Simulation summary

Compound & Symmetry & Case & Method & Remark & Computed electronic band gap [eV] & expt. \\
\hline
SrTeO4 & Pbcn & - & HSE06 & - & 4.32 & - \\
HfSn6Te8 & R-3 & - & r²SCAN+rVV10 & - & 1.16 & - \\
Be26FeSe27 & F-43m & - & HSE06 & - & 2.98 & - \\
KAlO2 & Fd-3m & - & HSE06 & - & 4.59 & - \\
Mg4Nb2O9 & P-3c1 & - & DD-RSH-CAM with spin-orbit coupling & - & 6.80 & - \\
Be16Si16As16P15N & P1 & - & r²SCANh & - & 1.76 & - \\
La8Hf15Ir16Zn & P-4m2 & without spin polarization & r2SCAN & - & 0.00 & - \\
InSbTe & Pnma & - & HSE06 & - & 1.02 & - \\
Li4P2O7 & P-1 & - & HSE06 & - & 7.66 & - \\
Cs3IrF7 & P4/mbm & - & HSE06 & - & 2.14 & - \\
HoSbTe3 & R-3m & - & r²SCAN+D4 & 4f levels left out & 0.95 & - \\
YAlSe3 & Cmc2_1 & - & HSE06 & - & 2.67 & - \\
ZnBeTe2 & P-4m2 & - & G0W0 with spin-orbit coupling & - & 2.71 & - \\
V12FeGe3 & Pmmm & - & r2SCAN & - & 0.00 & - \\
SrZnF4 & I41/a & - & r²SCAN+rVV10 & - & 5.90 & - \\
Sr4Ti3O10 & I4/mmm & - & HSE06 & - & 3.36 & Sr4Ti3O10 (I4/mmm): band gap = 3.39 eV (film, 49.3 nm, in the basal plane, ellipsometry and reflectivity) \\